Formula & Space group & System & Theory & Remark & Result & measured \\
\hline
Ni3P2 (nickel phosphide) & P-4m2 & - & r2SCAN & - & atomic volume 12.0 Å^3/atom & - \\
AuAlTi2O6 (gold aluminum titanium oxide) & P4/mmm & P = 9 GPa & MACE-MPA-0 (machine-learned potential) & - & atomic volume 10.5 Å^3/atom & - \\
Ba6SiGeO2 & P4/mmm & - & LDA & - & computed E_g 0.00 eV & - \\
β-manganese monoboride & - & under uniaxial strain of +0.75% in the [010] direction & PBEsol+DMFT & - & largest paramagnetic-state d-shell local moment at long times 1.145 μ_B; largest equal-time local magnetic moment of any d shell 2.177 μ_B; quasiparticle mass enhancement 2.926 & - \\
tetragonal rutile tin dioxide & - & (100)-plane biaxial strain: -1.5% & r2SCAN & - & CBM effective mass 0.23 m_e & unstrained SnO2 (P42/mnm): electron mass = 0.3 m_e (density-of-states) \\
Al6Te2Se3S & P3m1 & +2% (0001) biaxial strain, out-of-plane dimension fixed & r2SCAN+D3(BJ) & - & CBM effective mass 0.44 m_e & - \\
In3GaTeS3 & Pm & (001)-plane biaxial strain: -0.5% & PBEsol & - & computed minimum direct band gap 1.137 eV & - \\
TlLi2BiCl6 (thallium lithium bismuth chloride) & R-3 & P = 2 GPa & HSE06 & - & lattice constant a 6.480 Å; lattice parameter c 22.20 Å; density ρ 3.949 g/cm3; average distance from each atom to its closest neighbor 2.571 Å; shortest Tl nearest-neighbour distance 3.111 Å; longest Tl bond length in the first coordination shell 3.111 Å & - \\
In3Al3As4P2 & Cm & - & LDA & doubtful: it includes the strain energy of another functional's geometry & E_f -0.35 eV atom⁻¹ & - \\
TiIrCu4 intermetallic & F-43m & - & HSE06 & - & atomic volume 12.6 Å^3/atom & - \\
Hf2VS4Te2 & Cm & - & LDA & - & density of states within about 0.2 eV of the Fermi energy 0.510 states/eV per atom; spin polarization near the Fermi level 68.05 %; largest atomic spin magnetic moment 1.076 μ_B & - \\
V3AlN & Cmcm & - & LDA & doubtful: it includes the strain energy of another functional's geometry & E_f -0.80 eV atom⁻¹ & - \\
delafossite LaCuO2 & - & (11-20)-plane biaxial strain: +3% & r2SCAN & - & atomic volume 18.7 Å^3/atom & unstrained LaCuO2 (R-3m): volume = 18.10 Å³/atom (diffraction) \\
Nb2Se5 (niobium selenide) & Pmmn & with the lattice vectors of V2Se5 & rVV10 & - & computed E_g 0.00 eV & - \\
2H-ScCuO2 & P63/mmc & - & HSE06 & - & lattice constant a 3.230 Å; lattice parameter c 11.40 Å; density ρ 4.532 g/cm3; average distance from each atom to its closest neighbor 1.908 Å; shortest O nearest-neighbour distance 1.837 Å; longest O bond length in the first coordination shell 1.837 Å & a = 3.216, c = 11.407 Å (100 K, diffraction) \\
Ir7Hg intermetallic & Fm-3m & - & r2SCAN & - & density ρ 21.48 g/cm3; average distance from each atom to its closest neighbor 2.765 Å; lattice constant a 7.820 Å; mean bond length between the Hg site and its 12 nearest neighbours 2.765 Å & - \\